crystal; symmetry; system; method; remark; calculated E_gap [eV]; measured
V2SeS3N6Cl4; No. 1; -; HSE06+D3; -; 1.74; -
Ga3AlPAs3(11-20) surface; No. 156; 7.9 Å slab; HSE06; -; 2.18; -
RbNaCdO2; -; (001)-oriented slab, roughly 7 angstroms thick, using the ordered phase's crystallographic axes, outermost rubidium atoms replaced by thallium; HSE06; -; 2.85; -
Fe6CoGe; No. 12; -; r²SCAN; -; 0.00; -
orthorhombic perovskite scandium aluminate; -; -; HSE06; -; 6.61; -
YbLu3O4Cl4; No. 6; -; B3LYP; 4f levels left out; 6.40; -
TaSn2SSe5; Cm; sheet, 1 layer; rVV10; -; 0.00; -
SnGe; P63mc; (10-10) surface, 15.0 Å film, hydrogen-capped; HSE06; -; 0.74; -
magnesium silicide; No. 62; -; HISS; -; 0.00; Mg2Si (Fm-3m): band gap = 0.77 eV (extrapolated to 0 K)
MgGa; No. 187; -; HSE06; -; 0.00; -
LaLuAl2O6; No. 123; -; HISS; -; 5.52; -
SrPdAuSi2; No. 119; -; LDA; -; 0.00; -
Pd2AuSn4(10-11) surface; No. 166; 3.7 Å slab; HSE06; -; 0.00; -
KNO2; P21/c; (001) surface, 10.1 Å film; HSE12s; -; 4.85; -
ZrTi2Pd5; No. 44; -; PBEsol; -; 0.00; -
FrNa2SbS4(100) surface; No. 121; 3.7 Å slab; HSE06; -; 3.22; -
Ag2SiTe3; No. 36; -; r2SCAN+rVV10; -; 0.83; -
YScTa2Ir4SbP3; Pm; -; HSE03; -; 0.86; -
ordered AlP0.6As0.4(100) surface; No. 5; 17.6 Å slab; HISS; -; 1.20; -
Ir2Co; C2/m; (100) surface, 18.6 Å film; HSE06; -; 0.00; -
HgZnSSe(110) surface; No. 17; 12.2 Å slab; HSE06; -; 1.90; -
Ag2CuSnSe4(100) surface; No. 82; 14.7 Å slab; PBEsol; -; 0.00; -
CrFe3Ir4; I4/mmm; (100) surface, 7.5 Å film; PBEsol; doubtful; 0.00; -
TaTiV2Si2; P4mm; -; r²SCAN; -; 0.00; -
Ag3Cu2Al2; No. 160; -; HLE17; -; 0.00; -
CrVO4-type indium vanadate; -; -; evGW@r2SCAN; -; 6.26; -
NbNiSi; No. 129; -; HSE06; -; 0.00; -
Ra2PdO3; No. 71; -; HSE12s; -; 1.93; -
PdAuSb2; P-3m1; (10-10) surface, 7.4 Å film; r2SCAN+SOC; -; 0.00; -
beta-manganese pyrovanadate; No. 12; -; HSE06; -; 2.62; band gap = 1.75 eV (beta, monoclinic thortveitite-like, powder, UV-vis diffuse reflectance)
beta-TiCu4(001) surface; -; 19.2 Å slab; vdW-DF-cx; -; 0.00; -
ordered Ti2Ge0.5Si0.5(101) surface; No. 124; 7.7 Å slab; HSE06; -; 0.00; -